Computed values

Task: estimate the LDA result for BiGaIr₂Nb₂ in #122.
Answer: hole mass (harmonic mean over directions) 0.436 m_e

Task: estimate the PBEsol result for ZnSnPb₅S₇ in #160.
Answer: energy of formation -0.50 eV per atom

Task: estimate the SCAN0 result for Pb3P2Se6 in P-3 (-2% uniaxial strain along [1-100]).
Answer: calculated band gap 2.08 eV

Task: estimate the HSE06 result for MgHg2Te3 in Imm2.
Answer: calculated band gap 1.03 eV

Task: estimate the PET-OMat-S+D3(BJ) (machine-learned potential) result for C₄HClN₂S₂ in #14 (at 1 GPa).
Answer: volume 15.0 Å³ per atom
In experiments on C4HClN2S2 (P21/c) at ambient pressure, the volume is 16.40 Å³/atom (100 K, diffraction).

Task: estimate the PBEsol result for Cu₄Ni₃Rh in #139.
Answer: transverse speed of sound in a polycrystal 2.631 km/s and elastic Debye temperature 392.6 K

Task: estimate the SevenNet-0 (machine-learned potential) result for SrCaZr2O6 in P4/mmm (remark: without LO-TO splitting).
Answer: top optical phonon 832 cm⁻¹

Task: estimate the MACE-MPA-0 (machine-learned potential) result for Al₃NiFe₂U₃ in #189 (remark: without LO-TO splitting).
Answer: top optical phonon 381 cm⁻¹

Q: What does PBEsol give for NbVO₄ in #11 (+2.25% shear strain between [001] and [100])?
A: The density of states within about 0.4 eV of the Fermi level is 0.336 states/eV per atom, the spin polarisation near the Fermi level is 65.65 %, the largest spin moment on one atom is 1.519 μB, the energy relative to the unstrained cell is 0.572 meV/atom and the shear stress is 0.473 GPa.

Q: What does MACE-MPA-0 (machine-learned potential) give for Al₅NiAgRh in #156 (remark: without LO-TO splitting)?
A: The top optical phonon is 319 cm⁻¹.

Q: What does PBEsol give for Pb₆Sr₂RaAs₆ in #162?
A: The energy of formation is -0.38 eV per atom.

Task: estimate the PET-MAD-S 1.6 (machine-learned potential) result for BaPt2As in I-42d (remark: doubtful).
Answer: energy of formation -0.94 eV per atom

Task: estimate the r2SCAN result for MnIn₃Ca₂S₈ in #166.
Answer: density 3.629 g/cm³, mean distance to the nearest neighbour 2.580 Å, lattice constant a 7.861 Å, lattice constant c 18.88 Å and mean distance from the Ca site to its 4 nearest neighbours 2.669 Å

Task: estimate the MVS result for Ni₆FeW in #123.
Answer: density of states within about 0.2 eV of the Fermi level 0.767 states/eV per atom, spin polarisation near the Fermi level 2.63 % and largest spin moment on one atom 3.249 μB

Q: What does PBEsol give for GaMnNb in #107 (on the lattice of VMnGa)?
A: The mean distance to the nearest neighbour is 2.463 Å and the mean distance from the Nb site to its 14 nearest neighbours is 2.702 Å.

Task: estimate the BLYP result for Pt₈MoV in #83 (remark: doubtful: it includes the strain energy of another functional's geometry).
Answer: energy of formation -0.24 eV per atom

Q: What does TM give for CuRu₂Zr₃ in #123?
A: The calculated band gap is 0.00 eV.

Task: estimate the MACE-MPA-0 (machine-learned potential) result for PtCoFe in #194.
Answer: shear modulus (Hill average) 99.62 GPa, Young's modulus (Hill average) 257.9 GPa, elastic constant C11 344.4 GPa, elastic constant C12 135.5 GPa, elastic constant C13 114.6 GPa and elastic constant C33 471.6 GPa

Task: estimate the LDA result for Al3In2N5 in Immm (on the lattice of Sc3In2N5) (remark: doubtful).
Answer: mean electron mass 0.25 electron masses

Task: estimate the HSE06 result for layered perovskite Ta₂SrK₂O₇ (-3% uniaxial strain along [110]).
Answer: lattice constant a 3.939 Å, lattice constant c 22.01 Å, density 6.225 g/cm³, mean distance to the nearest neighbour 2.138 Å, shortest distance from O to its first shell of neighbours 1.850 Å and longest distance from O to its first shell of neighbours 2.119 Å
Measurements on unstrained Ta2SrK2O7 (I4/mmm) find a = 3.986, c = 21.785 Å (powder X-ray diffraction).

Task: estimate the r2SCAN+rVV10 result for InNi₂Co₂U in #6.
Answer: density of states within about 0.4 eV of the Fermi level 0.995 states/eV per atom and energy relative to the Imm2 order -2.742 meV/atom

Q: What does PET-OMAD-S (machine-learned potential) give for Ir2RhTe8 in P-1?
A: The energy of formation is -0.28 eV per atom.

Task: estimate the HSE06+D3 result for BiSeI in P21/m.
Answer: onset of strong absorption (10 per μm) 2.830 eV, reflectance at 589 nm 27.74 %, refractive index at 589 nm 3.226, extinction coefficient at 589 nm 0.001, refractive index at 193 nm 0.723 and extinction coefficient at 193 nm 1.867

Q: What does evGW0@r2SCAN give for Li2TiF6 in P42/mnm (+1.6% biaxial strain in the (100) plane)?
A: The calculated band gap is 9.55 eV.

Task: estimate the rev-vdW-DF2 result for AlGaSe₃ in #36 (+1.2% biaxial strain in the (010) plane).
Answer: calculated smallest direct gap 1.395 eV

Task: estimate the r2SCAN result for ErCr2Ga2 in I4/mmm.
Answer: density of states within about 0.2 eV of the Fermi level 1.362 states/eV per atom, spin polarisation near the Fermi level -62.63 % and largest spin moment on one atom 3.259 μB

Q: What does HSE06+D3 give for C₁₀H₄Cl₂N₂S in #2 (at 3 GPa)?
A: The volume is 11.1 Å³ per atom.
Experiment gives C10H4Cl2N2S (P-1) at ambient pressure a volume of 13.25 Å³/atom (299 K, diffraction).

Task: estimate the PBEsol result for TlSrO₆Cl in #149 (remark: doubtful: two programs disagree under PBEsol).
Answer: hole mass (harmonic mean over directions) 5.195 m_e

Task: estimate the EAM (force field) result for Cu₃FeZr₄ in #123.
Answer: bulk modulus 118 GPa

Q: What does HSE06 give for Ca5B3O9F in Cm (+2.25% shear strain between [100] and [010])?
A: The calculated smallest direct gap is 6.020 eV and the median energy of the optical transitions is 12.40 eV.

Task: estimate the vdW-DF-C09 result for Mg2HgZnSeTe3 in P1.
Answer: hole mass (harmonic mean over directions) 0.253 m_e

Task: estimate the PBEsol result for Ni₆UGe₆ in #191.
Answer: density 9.643 g/cm³, mean distance to the nearest neighbour 2.468 Å, lattice constant a 5.094 Å, lattice constant c 7.863 Å and mean distance from the Ni site to its 10 nearest neighbours 2.532 Å